Cs₈Sm₈TiGe₇Se₃₂ (No. 1) | HSEsol (remark: 4f levels left out) | theoretical bandgap energy 2.57 eV
RbLuZnSe₃ (No. 63) | r2SCAN+rVV10 | mean atomic volume 27.1 A^3/atom
PbSeO4 (P21/c) | HSE06 hybrid DFT | theoretical bandgap energy 4.98 eV [expt.: band gap 4.3 eV (powder, diffuse reflectance)]
Th₅NiBi₃ (No. 193) | r2SCAN meta-GGA | mean atomic volume 29.1 A^3/atom
(010) CsKSnBi surface (No. 57) | r2SCAN+rVV10 | surface energy γ 0.32 J/m2
(201) V₃Pd₅ surface (No. 55) | r2SCAN meta-GGA | r2SCAN-calculated hydrogen adsorption energy ΔE_H -0.70 eV | r2SCAN-calculated sulfur adsorption energy ΔE_S -2.459 eV | r²SCAN adsorption energy difference ΔE_H* − ΔE_S* 1.76 eV
RaSm2Mo4O16 (C2/c), (001) surface | HSE06, as a correction to r2SCAN (remark: 4f levels left out) | electron affinity (EA) from the HSE06 hybrid functional 1.94 eV | ionisation energy (IE) of the most stable crystal face calculated with HSE06 6.99 eV
huntite-type LaSc₃(BO₃)₄ | HSE06 hybrid DFT | static dielectric constant κ 13.9
HfTa3N6 (P21/m) | r2SCAN meta-GGA | net magnetic moment μ 0.00 Bohr magnetons per atom
Pt₅GaP (No. 123) | r2SCAN meta-GGA | G-modulus 73 GPa | Young modulus 198 GPa
chalcopyrite BeSnAs2 (I-42d), (110) surface | the study of adsorption in HSE06 (starting from r2SCAN+rVV10's structures) | E_ad of C using HSE06 3.92 eV
Ho₃CoO₆ (No. 36) | r2SCAN+rVV10 (remark: or more) | largest principal value of the conduction-band effective mass tensor 50 m0 | m_h* along the heaviest direction 50 m0